| crystal | space group | case | experiment | functional | remark | result |
|---|---|---|---|---|---|---|
| GaGe<sub>5</sub> | P-6m2, #187 | - | - | r²SCAN+SOC | - | N(E) within ~0.2 eV of E<sub>F</sub> 0.434 states/eV per atom |
| molybdenum diphosphide | C2/m, #12 | - | - | r²SCAN | - | N(E) within ~0.2 eV of E<sub>F</sub> 0.221 states/eV per atom |
| SnSiC | P-3m1, #164 | ε = +3% along [1-100], all other strain components zero | - | rVV10 | - | N(E) within ~0.2 eV of E<sub>F</sub> 0.107 states/eV per atom |
| CoZn<sub>3</sub>N | P4/mmm, #123 | ε = +2% along [001], all other strain components zero | - | LAK | - | N(E) within ~0.2 eV of E<sub>F</sub> 0.423 states/eV per atom; spin polarisation near the Fermi level -26.50 %; maximum atom-resolved spin moment 1.524 μB |
| GaTiB | P-6m2, #187 | under biaxial strain of +1% in the (0001) plane | - | LDA | - | N(E) within ~0.2 eV of E<sub>F</sub> 0.172 states/eV per atom; ⟨v<sub>F</sub>⟩ 3.236 10⁵ m/s; strain energy per atom 3.358 meV atom⁻¹; average in-plane stress (tensile positive) 4.461 GPa |
| PtWTaTi | F-43m, #216 | - | - | GGA-PBEsol | - | N(E) within ~0.2 eV of E<sub>F</sub> 0.917 states/eV per atom; ⟨v<sub>F</sub>⟩ 3.419 10⁵ m/s; G<sub>H</sub> 89.96 GPa; E<sub>VRH</sub> 239.8 GPa; elastic stiffness coefficient c<sub>11</sub> 334.8 GPa; elastic stiffness coefficient c<sub>12</sub> 191.2 GPa |
| Al<sub>2</sub>Ga<sub>3</sub>AsSb<sub>4</sub> | R3m, #160 | - | - | GGA-PBEsol | - | N(E) within ~0.2 eV of E<sub>F</sub> 0.039 states/eV per atom |
| fcc Ir | Fm-3m | - | Ir (Fm-3m): product of resistivity and mean free path 3.8 10⁻¹⁶ Ω m² (film, 295 K, by Fuchs' model, Fuchs-Sondheimer fit of resistivity against thickness) | GGA-PBEsol | - | N(E) within ~0.2 eV of E<sub>F</sub> 0.897 states/eV per atom; ⟨v<sub>F</sub>⟩ 8.010 10⁵ m/s; ħω_p (directional average) 10.72 eV; direction-averaged resistivity scaling figure of merit (ρ<sub>0λ</sub>) 3.688 10⁻¹⁶ Ω m² |
| PtLaGe<sub>2</sub>Si | I4mm, #107 | cell parameters taken from LaNiGe<sub>2</sub>Si | - | HSE | - | N(E) within ~0.2 eV of E<sub>F</sub> 0.212 states/eV per atom |
| B20 AlPt | P2<sub>1</sub>3, #198 | - | - | r²SCAN | - | N(E) within ~0.2 eV of E<sub>F</sub> 0.199 states/eV per atom |
| Co<sub>2</sub>W | Cmcm, #63 | - | - | LDA | - | N(E) within ~0.2 eV of E<sub>F</sub> 1.039 states/eV per atom |
| Cu<sub>5</sub>Au | P4/mmm, #123 | - | - | BLYP | - | N(E) within ~0.2 eV of E<sub>F</sub> 0.271 states/eV per atom |
| GaZn<sub>2</sub>Sc<sub>3</sub> | P-3m1, #164 | - | - | r²SCAN | - | N(E) within ~0.2 eV of E<sub>F</sub> 0.678 states/eV per atom; ħω_p (directional average) 3.586 eV; unscreened plasma energy in the basal plane 3.622 eV; bare c-axis plasma frequency ω<sub>p</sub>,c 3.515 eV; direction-averaged resistivity scaling figure of merit (ρ<sub>0λ</sub>) 15.41 10⁻¹⁶ Ω m²; basal-plane ρλ 15.11 10⁻¹⁶ Ω m² |
| Hf<sub>2</sub>ZrSe<sub>4</sub>Te<sub>2</sub> | P3m1, #156 | - | - | HSE06+D3(BJ) | - | N(E) within ~0.2 eV of E<sub>F</sub> 0.112 states/eV per atom |
| Ga<sub>4</sub>Ag<sub>2</sub>Ca | I4/mmm, #139 | - | - | WC | - | N(E) within ~0.2 eV of E<sub>F</sub> 0.438 states/eV per atom |
| D022 Pt<sub>3</sub>V | I4/mmm, #139 | - | Pt3V (phase not stated): ordered moment 1 μB (for V, 1.7 K, atomically ordered) | LDA+SOC | - | N(E) within ~0.2 eV of E<sub>F</sub> 1.022 states/eV per atom; maximum atom-resolved spin moment 0.269 μB; largest magnitude of the atomic orbital moment μ<sub>L</sub> 0.037 μB |
| dipalladium silicide | R-3m, #166 | - | - | optB86b-vdW | - | N(E) within ~0.2 eV of E<sub>F</sub> 0.246 states/eV per atom; energy relative to the P-62m phase 98.69 meV atom⁻¹ |
| PdTiZr | I4mm, #107 | - | - | r²SCAN | - | N(E) within ~0.2 eV of E<sub>F</sub> 0.824 states/eV per atom; ⟨v<sub>F</sub>⟩ 3.190 10⁵ m/s; ħω_p (directional average) 4.040 eV; unscreened plasma energy in the basal plane 4.199 eV; bare c-axis plasma frequency ω<sub>p</sub>,c 3.704 eV; direction-averaged resistivity scaling figure of merit (ρ<sub>0λ</sub>) 12.63 10⁻¹⁶ Ω m² |
| Ti2CoH2 | I4/mmm | - | - | HSE | - | N(E) within ~0.2 eV of E<sub>F</sub> 0.318 states/eV per atom; spin polarisation near the Fermi level 54.40 %; maximum atom-resolved spin moment 1.778 μB |
| Ga<sub>2</sub>Zn<sub>2</sub>Ca<sub>2</sub>Sr | R-3m, #166 | - | - | AM05 | - | N(E) within ~0.2 eV of E<sub>F</sub> 0.339 states/eV per atom |
| Ga<sub>4</sub>In<sub>2</sub>AuAgLa<sub>2</sub> | C2, #5 | - | - | GGA-PBEsol | - | N(E) within ~0.2 eV of E<sub>F</sub> 0.301 states/eV per atom |
| WLuCa<sub>2</sub>O<sub>6</sub> | C2/m, #12 | - | - | HSE | doubtful: the cells may be in different spin or electronic states, so their differences needn't come from the stated change | N(E) within ~0.2 eV of E<sub>F</sub> 0.249 states/eV per atom |
| Ti3In | I4/mmm | -1% uniaxial strain along [001] | - | v2-sregTM | - | N(E) within ~0.2 eV of E<sub>F</sub> 0.893 states/eV per atom; ⟨v<sub>F</sub>⟩ 2.443 10⁵ m/s |
| BaZn<sub>2</sub>GeSn | I4mm, #107 | - | - | optPBE-vdW | - | N(E) within ~0.2 eV of E<sub>F</sub> 0.266 states/eV per atom |
| MgCa<sub>4</sub> | I4/m, #87 | - | - | LDA | - | N(E) within ~0.2 eV of E<sub>F</sub> 1.229 states/eV per atom |
| Mo3Ru | Pm-3n | - | - | r²SCAN | - | N(E) within ~0.2 eV of E<sub>F</sub> 1.087 states/eV per atom |
| Au<sub>2</sub>As | Fm-3m, #225 | - | - | AM05 | - | N(E) within ~0.2 eV of E<sub>F</sub> 0.289 states/eV per atom; ⟨v<sub>F</sub>⟩ 8.304 10⁵ m/s |
| IrGe | P4/nmm | on the lattice of NiGe | - | r²SCAN+rVV10 | - | N(E) within ~0.2 eV of E<sub>F</sub> 0.665 states/eV per atom; ⟨v<sub>F</sub>⟩ 4.726 10⁵ m/s |
| ZnAu<sub>3</sub> | Pm-3m, #221 | - | - | HSE | - | N(E) within ~0.2 eV of E<sub>F</sub> 0.252 states/eV per atom; G<sub>H</sub> 24.22 GPa; E<sub>VRH</sub> 68.64 GPa; elastic stiffness coefficient c<sub>11</sub> 155.5 GPa; elastic stiffness coefficient c<sub>12</sub> 128.8 GPa; elastic stiffness coefficient c<sub>44</sub> 36.11 GPa |
| Au<sub>2</sub>Ti | P4/nmm, #129 | - | - | r²SCAN | - | N(E) within ~0.2 eV of E<sub>F</sub> 0.434 states/eV per atom; ħω_p (directional average) 4.067 eV; unscreened plasma energy in the basal plane 4.587 eV; bare c-axis plasma frequency ω<sub>p</sub>,c 2.744 eV; direction-averaged resistivity scaling figure of merit (ρ<sub>0λ</sub>) 15.18 10⁻¹⁶ Ω m²; basal-plane ρλ 11.98 10⁻¹⁶ Ω m² |
| Sc<sub>4</sub>La<sub>4</sub>SeS | C2/m, #12 | cell parameters taken from La<sub>4</sub>Al<sub>4</sub>SeS | - | HSE | - | N(E) within ~0.2 eV of E<sub>F</sub> 0.717 states/eV per atom |
| Ca2PdSn3 | Cm | - | - | HSE | - | N(E) within ~0.2 eV of E<sub>F</sub> 0.304 states/eV per atom |